First-principles data

crystal; space group; case; functional; result; measured
ZnCu; P63/mmc; -; PET-MAD-S 1.6 (machine-learned potential); "c44 57.89 GPa; Poisson's ratio (Voigt–Reuss–Hill average) 0.306; longitudinal wave velocity of the polycrystalline aggregate 4.626 km/s; isotropic aggregate V_S 2.446 km/s; Debye temperature (elastic) 350.7 K"; "ZnCu (Pm-3m): Poisson's ratio 0.356 (298 K, adiabatic, Hill average of single-crystal elastic constants, ultrasonic); ZnCu (Pm-3m): Debye temperature 288 K (from elastic constants, low-temperature elastic constants)"
zinc blende ZnO; -; uniaxial [111] strain of -1.5%; PBEsol+D3(BJ); computed E_g^dir 0.830 eV; unstrained ZnO (zinc blende, F-43m): band gap 3.27 eV
GaB2N2P; P3m1; cell parameters taken from AlB2N2P; r2SCAN+SOC; hole conductivity effective mass (directional harmonic mean) 0.378 mₑ; -
D022 VAl3; I4/mmm; +1.5% uniaxial strain along [110]; r2SCAN; "a-axis lattice constant 3.771 Å; c-axis lattice parameter 8.219 Å; crystallographic density D_x 3.748 g/cc; average distance from each atom to its closest neighbor 2.646 Å; shortest V nearest-neighbour distance 2.646 Å; longest V–neighbour distance in the first coordination sphere 2.789 Å"; unstrained VAl3 (D0_22, I4/mmm): a = 3.78, c = 8.33 Å